Formula; Space group; Case; Functional; Remark; Result; expt.
alpha-AlH3; -; (11-20) facet, 4.5-Å-thick slab; PBEsol+D3(BJ); -; calculated smallest valence-to-conduction band gap at the same k-point 2.922 eV; bulk AlH3 (R-3c): optical gap 3.72 eV (powder, UV-vis diffuse reflectance absorption edge)
trigonal CdMn3Te4; P-3m1; (10-10) facet, 7.3-Å-thick slab; PBE; not the ground state; E_vac − EF 4.66 eV; -